Calculated properties

La2AuGe3 (P6/mmm), no spin
functional: DFT-PBE
density: 7.97 g/cm³
cohesive energy: 4.57 eV/atom
states at Fermi level: 0.45 per eV per atom

Gd₄CO₄ (R-3m)
functional: DFT-PBE
volume: 15.3 Å³/atom

C14 Laves phase UNi₂
functional: DFT-PBE
formation energy: -0.25 eV/atom
experiment: formation enthalpy -113.7 kJ/mol (295 K, solution calorimetry in liquid aluminium)

CsPbBiF6 (P3m1)
functional: PBE0
net magnetic moment: 0.00 μB/atom

dicalcium ferrite (Ca₂Fe₂O₅) (C2)
functional: r²SCAN+U+rVV10
largest atomic moment: 3.64 μB
magnetisation: 0.00 T
lead of parallel spins over the best other order: -213 meV per magnetic atom
experiment: Ca2Fe2O5 (Pnma): ordered moment 4.5 μB (for Fe, 4.2 K)

BeCo2O4 (Fd-3m)
functional: r²SCAN+U
density: 5.60 g/cm³
energy above competing phases: 14 meV/atom

Na2TlIn3 (R-3m)
functional: DFT (r2SCAN)
formation energy: -0.13 eV/atom

(PCl₃)(POCl₃) (P-1)
functional: r²SCAN+rVV10
formation energy: -1.09 eV/atom

Ba₄P₂O (Cmce)
functional: DFT (r2SCAN)
density: 4.66 g/cm³
energy above competing phases: -15 meV/atom
cohesive energy: 4.23 eV/atom

La3Ga (P63/mmc)
functional: DFT (r2SCAN)
density: 6.72 g/cm³
energy above competing phases: 23 meV/atom
cohesive energy: 4.01 eV/atom
states at Fermi level: 1.13 per eV per atom

Co8PdS8 (Fm-3m)
functional: DFT (r2SCAN)
volume: 14.4 Å³/atom

BaFeAs₂ (P2₁/m)
functional: DFT (r2SCAN)
density: 5.79 g/cm³
energy above competing phases: 34 meV/atom
cohesive energy: 3.87 eV/atom
states at Fermi level: 0.01 per eV per atom

La₂GeCl₂ (P-3m1)
functional: r²SCAN+rVV10
density: 4.86 g/cm³
cohesive energy: 5.04 eV/atom

Cr2TcO6 (P42/mnm)
functional: hybrid DFT (HSE06)
band gap by HSE06: 0.19 eV

Ra₂BiFeO₆ (Fm-3m)
functional: r²SCAN+U
volume: 14.7 Å³/atom

Rb₂AgNbS₄ (Pccm)
functional: r²SCAN+rVV10
net magnetic moment: 0.00 μB/atom

Hf5Sn2Te3Se9 (Cm)
functional: r²SCAN+rVV10
net magnetic moment: 0.00 μB/atom

LaCdS₂I (R-3m)
functional: r²SCAN+rVV10
net magnetic moment: 0.00 μB/atom

MgGa₄ (Cmmm)
functional: DFT-PBE
bulk modulus: 49 GPa

SbSeOF₇ (P1)
functional: r²SCAN+D3
formation energy: -2.07 eV/atom

LiTiTe₂ (R3m)
functional: r²SCAN+rVV10
remark: the magnetic order is undecided
net magnetic moment: 0.25 μB/atom

Sr₂CaF₆ (P-3m1)
functional: DFT (r2SCAN)
formation energy: -4.23 eV/atom

YPd2Si (Pnma)
functional: DFT (r2SCAN)
shear modulus: 52 GPa
Young's modulus: 139 GPa

NaCr₂O₄ (P-3)
functional: DFT (r2SCAN)
density: 4.62 g/cm³
energy above competing phases: 27 meV/atom
cohesive energy: 5.03 eV/atom
states at Fermi level: 0.18 per eV per atom